KB3O5 (P21/c) by r2SCAN+D4 -> mean atomic volume 11.9 A^3/atom
ThOSe (P4/nmm, tetragonal) by HSE06 hybrid DFT -> mean atomic volume 19.0 A^3/atom [measured: volume 19.10 Å³/atom (diffraction)]
Sr (Fm-3m) by revPBE+D3 -> mean atomic volume 52.8 A^3/atom [measured: volume 56.32 Å³/atom (diffraction)]
rock-salt CaO (Fm-3m) by BLYP -> mean atomic volume 14.4 A^3/atom [measured: volume 13.92 Å³/atom (298 K, diffraction)]
Sm₂Ti₂O₅S₂ (I4/mmm, tetragonal) by DFT-LDA -> mean atomic volume 14.6 A^3/atom [measured: volume 15.22 Å³/atom (diffraction)]
B2 MgAg (Pm-3m) by optB88-vdW -> mean atomic volume 18.2 A^3/atom [measured: volume 18.16 Å³/atom (diffraction)]
K3Ta2AsS11 (Cc) by HSE06 hybrid DFT -> mean atomic volume 26.4 A^3/atom [measured: volume 24.22 Å³/atom (100 K, diffraction)]
B2 ScRh (Pm3̄m, cubic) by r2SCAN meta-GGA -> mean atomic volume 16.6 A^3/atom [measured: volume 16.45 Å³/atom (diffraction)]
CsOH (Cmc21) by PET-MAD (a learned potential that was trained on r2SCAN), at its own relaxed structure and not DFT's -> mean atomic volume 18.3 A^3/atom
LaAl (Cmcm) by DFT-LDA -> mean atomic volume 24.7 A^3/atom
ThSi2-type BaGe₂ (I4₁/amd, tetragonal) by LAK -> mean atomic volume 29.6 A^3/atom [measured: volume 27.93 Å³/atom (diffraction)]
orthorhombic LuFeO₃ by rev-vdW-DF2 -> mean atomic volume 10.9 A^3/atom [measured: volume 10.94 Å³/atom (diffraction)]